Simulation summary

DFT-r2SCAN gives Y2NBi (P4/nmm, no. 129) a V/N of 23 Å³/atom.
DFT-PBEsol predicts that silver(I) hexafluoroantimonate (Fm-3m, no. 225) has a V/N of 20 Å³/atom. Experimentally, AgSbF6 (Ia-3) has a volume of 14.70 Å³/atom (diffraction).
PET-OMat-S (machine-learned potential) predicts that Ti8Zn (I4/mmm, no. 139) has a V/N of 17 Å³/atom.
DFT-HSE06 predicts that Hf3AlP (Cmcm, no. 63) has a V/N of 20 Å³/atom.
DFT-PBEsol gives CeAgGe (P63mc) a V/N of 22 Å³/atom. Experimentally, it has a volume of 22.98 Å³/atom (diffraction).
DFT-r2SCAN gives ordered Hg0.6Zn0.4Te (R3m, no. 160) a V/N of 33 Å³/atom.
MACE-MPA-0 (machine-learned potential) predicts that Mg6Zn2S3O2SeTe2 (Pmm2, no. 25) (remark: doubtful: it relaxed to a cell whose proportions differ from the given one's by over 8%) has a V/N of 22 Å³/atom.
DFT-PBEsol gives ZrBi (P4/nmm, no. 129) a V/N of 25 Å³/atom. In experiments on ZrBi (Cmcm), the volume is 24.80 Å³/atom (293 K, diffraction).